Simulation summary

Calculations on Al3SbAs2 (P-3m1) (P-3m1 site ordering, fraction of unlike pairs = 17%) with TM yield an atomic volume of 19 Å3/atom.

With WC, we obtain for ZnGa3 (P4/mmm) (+1.5% strain applied along the [110] axis) a density of electronic states g(E) within roughly 0.2 eV on either side of the Fermi level of 0.403 states/eV per atom and a Fermi velocity averaged over the Fermi surface of 11.68 10⁵ m/s.

Experimentally, CaSiO3 (β-wollastonite, P-1) has a formation enthalpy of -390.9 kcal/mol. Calculations on cubic calcium metasilicate perovskite with HSE yield an E_f of -2.9 eV/atom.

Calculations on Sr3Sb2O8 (R-3m) with r²SCAN (remark: doubtful) yield a mh* (harmonic average over directions) of 2.546 m_e.

With MGGAC, we obtain for CSi4 (Imm2) a density of electronic states g(E) within roughly 0.2 eV on either side of the Fermi level of 0.040 states/eV per atom.

Calculations on TiFeAs (P-62m) with r²SCAN (remark: doubtful: the cells may be in different spin or electronic states, so their differences needn't come from the stated change) yield an elastic stiffness coefficient c44 of 108.6 GPa.

With optPBE-vdW, we obtain for La3Ni2Sn7 (Cmmm) (-2.4% strain applied along the [010] axis) a calculated energy band gap of 0.0 eV.

With HSE, we obtain for Pb2SiC (R3m) an E_f of 0.7 eV/atom.

With CHGNet 0.3.0 (machine-learned potential), we obtain for Ni7PtSn8 (P-3m1) (-1.5% strain applied along the [1-100] axis) an atomic volume of 18 Å3/atom.

Calculations on Ba2FePbO6 (Fm-3m) (at 3 GPa) with PBEsol+U (remark: not the ground state) yield a density of electronic states g(E) within roughly 0.2 eV on either side of the Fermi level of 0.139 states/eV per atom, a spin polarization near the Fermi level of 94.82 % and a largest atomic spin magnetic moment of 3.692 μB.

With r²SCAN, we obtain for MgCoSn2O6 (R3) a me* of 0.29 m_e.

When unstrained WO3 (P21/c) is measured, the electron mass is 0.9 m_e (298 K, approximate value). Calculations on WO3 (P-421m) (-2.4% uniaxial strain along [001]) with HSE (remark: doubtful) yield a me* of 0.42 m_e.

Calculations on La3Al2In4 (C2/m) with PET-OMAD-S (machine-learned potential) yield an E_f of -0.4 eV/atom.

With r2SCAN+D3(BJ), we obtain for C28H24N2O4S4 (P-1) (under 1 GPa) a largest H–ligand distance in the first coordination shell of 1.095 Å and a relative volume change of -5.959 %.

Calculations on Fe5Ga2Ge (I4/mmm) with GGA-PBEsol yield a total magnetic moment per atom of 0.3 μB/atom.

With HSE06+BSE, we obtain for CsBrF2 (P63/mmc) an electron–hole binding energy of the lowest direct excitonic state of 4.099 eV and a lowest dipole-allowed exciton energy of 3.115 eV.

With TPSSh, we obtain for MgCd3Zn2S6 (Cm) a calculated direct gap Eg,dir of 2.473 eV.

When unstrained CdO (Fm-3m) is measured, the band gap is 0.84 eV (100 K, thermoreflectance). With GGA-PBEsol, we obtain for monteponite (cadmium(II) oxide) ((001) biaxial strain, ε = -1.6%) a calculated energy band gap of 0.0 eV.

With Stillinger-Weber (force field), we obtain for Cd3HgZn4Se8 (R3m) (remark: without LO-TO splitting) a top zone-centre optical mode of 321 cm⁻¹.

Experimentally, Sb2S3 (Pnma) has a formation enthalpy of -36 kcal/mol (298 K). With PBEsol+D3(BJ), we obtain for stibnite Sb2S3 (Pnma) (remark: doubtful: it includes the strain energy of another functional's geometry) an E_f of -0.4 eV/atom.

With r²SCAN, we obtain for Cs6O2ClBr (Cmmm) a calculated direct gap Eg,dir of 1.032 eV.

Calculations on LiZrCoSi (F-43m) (in the LiZrIrSi lattice) with HSEsol yield a total magnetic moment per atom of 0.0 μB/atom.

Calculations on NbVSi3C5 (P3m1) with vdW-DF-C09 yield a density of electronic states g(E) within roughly 0.2 eV on either side of the Fermi level of 0.349 states/eV per atom.

With r2SCAN+rVV10, we obtain for SrPtAl2 (P21/m) (remark: doubtful: it includes the strain energy of another functional's geometry) an E_f of -0.9 eV/atom.